{"formula": "ScInGa2O6", "sg": "P-3m1", "case": "+1% biaxial strain in the (0001) plane", "xc": "HSE06 hybrid DFT", "calculated bandgap [eV]": 3.7}
{"formula": "NbMoCo4", "sg": "#216", "case": "+2% uniaxial strain parallel to [111]", "xc": "MACE-MPA-0 (machine-learned potential)", "strain energy [meV atom⁻¹]": 2.419, "longitudinal stress in uniaxial tension (+) or compression (−) [GPa]": 2.974}
{"formula": "CuSbH4", "sg": "#65", "xc": "MACE-MPA-0 (machine-learned potential)", "remark": "doubtful: it includes the strain energy of another functional's geometry", "E_form [eV/atom]": 0.4}
{"formula": "Al2AsSb", "sg": "#160", "case": "biaxial ε_∥ = -1.5%, (0001) plane", "xc": "DFT-LDA", "lattice constant a [Å]": 4.100, "length of lattice vector c [Å]": 20.61, "calculated density [g/cm^3]": 4.162, "nearest-neighbor distance averaged over all atoms [Å]": 2.489, "minimum distance from Al to its nearest neighbors [Å]": 2.446, "longest Al bond length in the first coordination shell [Å]": 2.642}
{"formula": "NaInF4", "sg": "R-3m", "xc": "DFT (PBE)", "C33 [GPa]": 79.40, "C44 [GPa]": 29.29, "polycrystalline Poisson's ratio ν (Hill average)": 0.324, "longitudinal wave velocity of the polycrystalline aggregate [km/s]": 4.502, "transverse elastic wave velocity in the polycrystal [km/s]": 2.295, "Debye temperature (elastic) [K]": 320.8}
{"formula": "fluorite-type LuH2", "sg": "Fm-3m", "xc": "r2SCAN meta-GGA", "E_form [eV/atom]": -0.8, "measured": "formation enthalpy -208 kJ/mol"}
{"formula": "MnGaSe2I", "sg": "P2/m", "xc": "r2SCAN meta-GGA", "magnetization M [Bohr magnetons per atom]": 0.0}
{"formula": "YSc2N3", "sg": "#164", "case": "-1.6% uniaxial strain parallel to [1-100]", "xc": "DFT (PBE)", "strain energy [meV atom⁻¹]": 3.385, "longitudinal stress in uniaxial tension (+) or compression (−) [GPa]": -5.286}
{"formula": "CdCoC2S6", "sg": "#148", "xc": "PET-OMat-S (machine-learned potential)", "remark": "without LO-TO splitting", "maximum zone-center phonon frequency (no LO-TO splitting) [cm^-1]": 853}
{"formula": "Cd2SnMgO4", "sg": "#99", "xc": "DFT (PBE)", "E_form [eV/atom]": -1.3}
{"formula": "SiO2", "sg": "#15", "xc": "PBEsol+D3(BJ)", "calculated E_g^dir [eV]": 6.308, "measured": "SiO2 (P42/mnm): optical gap 8.75 eV (single crystal, 290 K, optical absorption threshold)"}
{"formula": "In3AsSb2", "sg": "#44", "case": "+0.75% uniaxial strain parallel to [100]", "xc": "DFT (PBEsol)", "lowest optical-branch frequency at the BZ center (negative for an imaginary mode) [cm^-1]": 33.67}
{"formula": "TiO2", "sg": "P6222", "xc": "MS2", "effective mass of electrons [m0]": 1.25, "measured": "TiO2 (anatase, I41/amd): electron mass 1 m_e (approximate)"}
{"formula": "MnGeO4", "sg": "#65", "case": "lattice fixed to that of MnSnO4", "xc": "LDA+U", "remark": "doubtful", "density of states N(E) averaged over approximately E_F ± 0.2 eV [states/eV per atom]": 0.063, "spin polarization near the Fermi level [%]": 42.09}
{"formula": "ZrSi2N4", "sg": "R3m", "case": "+2.4% biaxial strain in the (0001) plane", "xc": "DFT (PBEsol)", "cell volume per atom [Å³/atom]": 10}
{"formula": "ZrNbN2", "sg": "P4/mmm", "case": "-3% uniaxial strain along [110]", "xc": "DFT (PBE)", "lattice constant a [Å]": 3.147, "length of lattice vector c [Å]": 4.538, "calculated density [g/cm^3]": 7.842, "nearest-neighbor distance averaged over all atoms [Å]": 2.186, "minimum distance from Zr to its nearest neighbors [Å]": 2.186, "longest Zr bond length in the first coordination shell [Å]": 2.269}